DFT results

* trirutile Bi₂MgO₆, +1% biaxial (001) strain at constant perpendicular cell length: r²SCAN (remark: without LO-TO splitting) highest zone-center phonon 653 cm⁻¹
* ordered Si₀.₃Ge₀.₇ (R3m), -2% isotropic strain within the (0001) plane: Tersoff (force field) volume 21.1 Å³ per atom
* CaMgTe₂ (P4/mmm): PBEsol bulk modulus 44 GPa
* SrCaNI (P63mc): r2SCAN+D4 theoretical smallest direct gap 2.588 eV
* Ti₃W₂Zn (Cmmm): LDA (VWN) density of states within about 0.2 eV of the Fermi level 0.993 states/eV per atom
* Cu₃PtTa₂ (R3̄m): r2SCAN+SOC volume 14.1 Å³ per atom
* ZrSn2S4Se2 (P3m1), -3% uniaxial strain along [11-20]: r2SCAN+D3(BJ) (remark: without LO-TO splitting) highest zone-center phonon 359 cm⁻¹
* Li₅PTe (P4/mmm): PBEsol bulk modulus 35 GPa
* Ga₂O₄Zn (Imma): PET-OMat-S (machine-learned potential) lowest optical phonon at the zone centre (negative if imaginary) 95.69 cm⁻¹, mean lattice thermal conductivity at 300 K 14.03 W/(m K), mean lattice thermal conductivity at 300 K with a single isotope of each element 14.27 W/(m K); vs observed: Ga2O4Zn (Fd-3m): thermal conductivity 22.1 W/(m K) (single crystal, 295 K, laser flash diffusivity)
* AsF₅ORb₂ (I4mm), -0.5% isotropic strain within the (110) plane: r²SCAN theoretical band gap 4.23 eV
* GaNaSe₂ (I4̄2d): PET-MAD-S 1.6 (machine-learned potential) lowest optical phonon at the zone centre (negative if imaginary) 55.53 cm⁻¹
* AgAsLiNa (F4̄3m): LDA (remark: without LO-TO splitting) highest zone-center phonon 297 cm⁻¹
* AgInO₄Zn₂ (I4̄2m), under uniaxial strain of -3% in the [110] direction, other dimensions fixed: r²SCAN energy relative to the unstrained cell 6.498 meV/atom, uniaxial stress, positive in tension -5.097 GPa
* Ba₂O₆SbSc (Fm3̄m), +0.75% isotropic strain within the (001) plane: N12 energy relative to the unstrained cell 1.254 meV/atom, mean in-plane stress, positive in tension 2.252 GPa
* AlZnZr₂ (I4/mmm): TM volume 18.5 Å³ per atom
* Nb4AsP3 (C2), -0.75% biaxial strain in the (001) plane: HSE12s volume 15.8 Å³ per atom
* Cl₆CsInKLu (R3), in the CsKScInCl₆ lattice: HSE06 theoretical smallest direct gap 4.231 eV
* ordered Sr₃As₀.₅P₁.₅ (Cm): PET-MAD-S 1.6 (machine-learned potential) (remark: doubtful: it relaxed to a cell whose proportions differ from the given one's by over 8%) formation energy -1.29 eV per atom
* Al₄Au₄TiZr₃ (C2/m): PBEsol Poisson's ratio (Hill average) 0.324, longitudinal speed of sound in a polycrystal 4.611 km/s, transverse speed of sound in a polycrystal 2.351 km/s, elastic Debye temperature 302.4 K
* BaGaPdZn (R3m): PBEsol bulk modulus 55 GPa
* GaSc2In2N5 (C2/m): LDA volume 11.1 Å³ per atom
* MnNiPdO6 (P312): optB86b-vdW+U volume 10.7 Å³ per atom
* chalcopyrite AuInTe₂: rev-vdW-DF2 (remark: without LO-TO splitting) highest zone-center phonon 159 cm⁻¹
* PbBi2SnO6 (R3): HSE06 lowest optical phonon at the zone centre (negative if imaginary) 66.78 cm⁻¹
* AlNb₂Sc (P4/mmm): optB86b-vdW volume 18.1 Å³ per atom
* CaIn₂O₄ (Fd3̄m): HSE06 theoretical smallest direct gap 3.563 eV; vs observed: CaIn2O4 (Pnma): band gap 3.2 eV (powder, approximate, RuO2-loaded photocatalyst)
* AgInMnZn (P4mm), uniaxial strain ∥ [110]: -2.25%: HSE06 (remark: doubtful: it relaxed to a cell whose proportions differ from the given one's by over 8%) lowest optical phonon at the zone centre (negative if imaginary) 64.93 cm⁻¹
* Nb2VMn3 (P4/mmm), +1% biaxial strain in the (110) plane: HSE06 density of states within about 0.2 eV of the Fermi level 0.224 states/eV per atom, energy relative to the unstrained cell 3.678 meV/atom, mean in-plane stress, positive in tension 4.425 GPa
* Ge₂HfPd₂ (I4/mmm): PBEsol formation energy -0.52 eV per atom
* BO₃Sr (P1), in the BaBO₃ lattice: r²SCAN static dielectric constant 9.3
* InGa2Zn (P4/mmm), on the lattice of InGa2Sn: r²SCAN lowest optical phonon at the zone centre (negative if imaginary) -39.38 cm⁻¹
* zincblende BeS (F4̄3m), +2% isotropic strain within the (111) plane: DD-r2SCANH theoretical smallest direct gap 7.143 eV